DFT results

compound	space group	case	functional	remark	result	experiment
Pt2NiAl4	R-3m, #166	-	LDA	-	density of states within about 0.2 eV of the Fermi energy 0.397 states/eV per atom	-
Na2CdPbO4	P2/m, #10	-	WC	-	electron effective mass 0.27 m₀	-
Ba2Si3O8	P21	+0.75% biaxial strain in the (001) plane	TASK	-	calculated E_gap 7.28 eV	-
Mn2CoMg	F-43m	-	MACE-MPA-0 (machine-learned potential)	not the ground state	min. optical phonon freq. at Γ (imag. as negative) 149.3 cm-1	-
CuSiO3	Pmma, #51	-0.8% biaxial strain in the (001) plane	PBEsol+DMFT	not the ground state	largest long-lived d-shell local moment in the paramagnetic state 0.856 Bohr magnetons; largest instantaneous d-electron local moment 0.936 Bohr magnetons	-
USi2	Cmmm, #65	-	r2SCAN	doubtful: it includes the strain energy of another functional's geometry	formation energy per atom -0.19 eV per atom	USi2 (I41/amd): formation enthalpy = -128.1 kJ/mol, or -0.4425 eV/atom (tellurium reaction calorimetry)
ScRh4In3	R-3m, #166	+2.25% shear strain between [1-100] and [0001]	PET-OMat-S (machine-learned potential)	-	ΔE vs. the undeformed cell 1.289 meV atom⁻¹; shear stress component 1.119 GPa	-
ZrNi2Cu	I4/mmm, #139	-	SevenNet-0 (machine-learned potential)	-	volume 13.6 A^3/atom	-
SnB2VO6	R-3, #148	-0.8% uniaxial strain along [0001]	PBEsol	-	volume 10.7 A^3/atom	-
AgFeBr2I2	C2, #5	-	HSE06	doubtful	electron effective mass 5.04 m₀	-
CdI2-type NiO2	-	+3% uniaxial strain along [0001]	optB86b-vdW	doubtful: it relaxed to a cell whose proportions differ from the given one's by over 8%	electron effective mass 0.81 m₀	-
AlSiSb	P-3m1, #164	-	HSE06	doubtful	calculated E_gap 0.27 eV	-
hcp Ar	P63/mmc	at 1 GPa	HSE06+D3	-	ΔV/V0 -19.05 %	-
Ru2Co3Pd2	C2/m, #12	on the lattice of Fe2Co3Pd2	HSE12s	-	density of states within about 0.2 eV of the Fermi energy 0.399 states/eV per atom; spin polarisation in the vicinity of the Fermi level -5.42 %; highest spin magnetic moment among all atomic sites 2.495 Bohr magnetons	-
LuCoGaO4	Cm, #8	-	CHGNet 0.3.0 (machine-learned potential)	-	volume 12.2 A^3/atom	-
Ba2CaAu	Pmmn	-0.8% biaxial strain in the (100) plane	r2SCAN	-	cell parameter a 4.285 Å; lattice constant b 11.23 Å; cell length c 7.387 Å; theoretical density 4.781 g/cm^3; average nearest-neighbor distance ⟨dNN⟩ 3.169 Å; minimum first-shell coordination distance d_min of Ca 2.954 Å	-